{"compound": "zircon-type ScAsO4", "method": "AFQMC on the volume (with the RPA's size correction)", "bulk modulus by AFQMC [GPa]": 158, "volume by AFQMC [Å³ per atom]": 11.44, "correction by AFQMC to the volume [%]": -0.8}
{"compound": "B2 MgO", "method": "AFQMC on the volume (with the RPA's size correction)", "bulk modulus by AFQMC [GPa]": 168, "volume by AFQMC [Å³ per atom]": 9.05, "correction by AFQMC to the volume [%]": 0.2, "expt.": "MgO (Fm-3m): bulk modulus 163 GPa (300 K, adiabatic), volume 9.44 Å³/atom (diffraction)"}
{"compound": "Ba2SrSc2O6", "space_group": "I4/mmm", "method": "AFQMC on the volume (with the RPA's size correction)", "bulk modulus by AFQMC [GPa]": 108, "volume by AFQMC [Å³ per atom]": 15.93, "correction by AFQMC to the volume [%]": -0.3}
{"compound": "GaGeO3", "space_group": "P-31m", "method": "AFQMC on the volume (with the RPA's size correction and r2SCAN's curve)", "bulk modulus by AFQMC [GPa]": 138, "volume by AFQMC [Å³ per atom]": 12.42}
{"compound": "AgAlO2", "space_group": "P63/mmc", "method": "AFQMC on the volume (with the RPA's size correction)", "bulk modulus by AFQMC [GPa]": 167, "volume by AFQMC [Å³ per atom]": 11.12, "correction by AFQMC to the volume [%]": 1.0, "expt.": "volume 11.09 Å³/atom (diffraction)"}
{"compound": "baddeleyite-type LuOF", "method": "AFQMC on the volume (with the RPA's size correction and r2SCAN's curve)", "bulk modulus by AFQMC [GPa]": 128, "volume by AFQMC [Å³ per atom]": 13.70}
{"compound": "ScBiO4", "space_group": "P2/c", "method": "AFQMC on the volume (with the RPA's size correction)", "bulk modulus by AFQMC [GPa]": 151, "volume by AFQMC [Å³ per atom]": 12.38, "correction by AFQMC to the volume [%]": -1.9}
{"compound": "AlScMgO4", "space_group": "R3m", "method": "AFQMC on the volume (with the RPA's size correction)", "bulk modulus by AFQMC [GPa]": 172, "volume by AFQMC [Å³ per atom]": 10.77, "correction by AFQMC to the volume [%]": 0.2, "expt.": "AlScMgO4 (rhombohedral YbFe2O4-type layered, R-3m): bulk modulus 143 GPa (300 K, high-pressure synchrotron powder XRD)"}
{"compound": "BeWN2", "space_group": "P63mc", "method": "AFQMC on the volume (with the RPA's size correction and r2SCAN's curve)", "bulk modulus by AFQMC [GPa]": 292, "volume by AFQMC [Å³ per atom]": 8.80}
{"compound": "beta-MoSi2", "space_group": "P6222", "method": "AFQMC on the volume (with the RPA's size correction and r2SCAN's curve)", "bulk modulus by AFQMC [GPa]": 199, "volume by AFQMC [Å³ per atom]": 13.51, "expt.": "MoSi2 (tetragonal, I4/mmm): bulk modulus 191.8 GPa (sample density 5.991 g/cm3, about 96% dense); MoSi2 (I4/mmm): volume 13.42 Å³/atom (diffraction)"}
{"compound": "CuCaSF", "space_group": "P4/nmm", "method": "AFQMC on the volume (with the RPA's size correction)", "bulk modulus by AFQMC [GPa]": 71, "volume by AFQMC [Å³ per atom]": 15.10, "correction by AFQMC to the volume [%]": 0.7}
{"compound": "RbRaAs", "space_group": "Pnma", "method": "AFQMC on the volume (with the RPA's size correction)", "bulk modulus by AFQMC [GPa]": 16, "volume by AFQMC [Å³ per atom]": 40.85, "correction by AFQMC to the volume [%]": -2.0}
{"compound": "Mg2Ge3O8", "space_group": "C2/m", "method": "AFQMC on the volume (with the RPA's size correction and r2SCAN's curve)", "bulk modulus by AFQMC [GPa]": 161, "volume by AFQMC [Å³ per atom]": 10.35}